{"formula": "CuO (copper monoxide)", "sg": "P42/mmc", "case": "+2.4% uniaxial deformation along [001]", "xc": "PBEsol", "volume [Å³/atom]": 10.7, "measured": "unstrained CuO (C2/c): volume 10.13 Å³/atom (diffraction)"}
{"formula": "PtSrH2", "sg": "R-3m", "xc": "r2SCAN", "volume [Å³/atom]": 16.8}
{"formula": "Ca2ScSe3", "sg": "Immm", "xc": "LDA", "volume [Å³/atom]": 22.3}
{"formula": "Al2Co3Ge2", "sg": "Immm", "xc": "PBEsol", "volume [Å³/atom]": 12.6}
{"formula": "Fe7Ga", "sg": "I4/mmm", "case": "+1.5% biaxial strain in the (110) plane", "xc": "r2SCAN", "volume [Å³/atom]": 12.0}
{"formula": "Nb2ReZn", "sg": "P4/mmm", "xc": "BLYP", "volume [Å³/atom]": 17.2}
{"formula": "ScBaSiF", "sg": "P4/nmm", "case": "under biaxial strain of +1.5% in the (100) plane", "xc": "r2SCAN", "volume [Å³/atom]": 25.7}
{"formula": "HgZn4O5", "sg": "I4/m", "xc": "SevenNet-0 (machine-learned potential)", "volume [Å³/atom]": 11.3}
{"formula": "Re4S4Te3Se", "sg": "R3m", "case": "under biaxial strain of -0.5% in the (0001) plane", "xc": "rev-vdW-DF2", "volume [Å³/atom]": 21.0}
{"formula": "ScGaAl2N4", "sg": "P4mm", "case": "at 4 GPa", "xc": "r2SCAN", "volume [Å³/atom]": 9.3}
{"formula": "AuCaAs", "sg": "P63mc", "xc": "LDA", "volume [Å³/atom]": 20.9}
{"formula": "V4TiO8", "sg": "C2/m", "xc": "r2SCAN", "remark": "not the ground state", "volume [Å³/atom]": 10.8}
{"formula": "In4NAs3", "sg": "P3m1", "case": "pressurized to 3 GPa", "xc": "r2SCAN+SOC", "volume [Å³/atom]": 24.0}
{"formula": "CdS (cadmium(II) sulfide)", "sg": "P3121", "xc": "rMS-RPBEl", "volume [Å³/atom]": 23.1, "measured": "CdS (F-43m): volume 24.81 Å³/atom (diffraction)"}
{"formula": "As4Te3", "sg": "R-3m", "case": "at 1.5 GPa", "xc": "LDA", "volume [Å³/atom]": 24.1}
{"formula": "orthorhombic silicon(IV) sulfide", "xc": "rev-vdW-DF2", "volume [Å³/atom]": 24.1, "measured": "volume 24.65 Å³/atom (diffraction)"}
{"formula": "Ti3STe5", "sg": "P3m1", "xc": "LDA", "volume [Å³/atom]": 24.0}
{"formula": "OsO4 (osmium tetraoxide)", "sg": "I-42m", "case": "pressurized to 4 GPa", "xc": "LDA", "volume [Å³/atom]": 12.4, "measured": "OsO4 (C2) at ambient pressure: volume 16.43 Å³/atom (diffraction)"}
{"formula": "InScY2N4", "sg": "Cmmm", "case": "pressurized to 8 GPa", "xc": "r2SCAN", "volume [Å³/atom]": 12.9}
{"formula": "InPt2", "sg": "P-1", "xc": "HSEsol", "volume [Å³/atom]": 16.2}
{"formula": "SnGe12Si3", "sg": "P3m1", "case": "+1.5% biaxial strain in the (0001) plane", "xc": "PET-MAD-S 1.6 (machine-learned potential)", "volume [Å³/atom]": 23.6}
{"formula": "KRbSe", "sg": "Pnma", "xc": "HSE12s", "volume [Å³/atom]": 36.4}
{"formula": "TiZrHfTeO5", "sg": "P1", "xc": "r2SCAN+D3(BJ)", "volume [Å³/atom]": 17.1}
{"formula": "NbV2Mo", "sg": "F-43m", "xc": "BLYP", "volume [Å³/atom]": 15.8}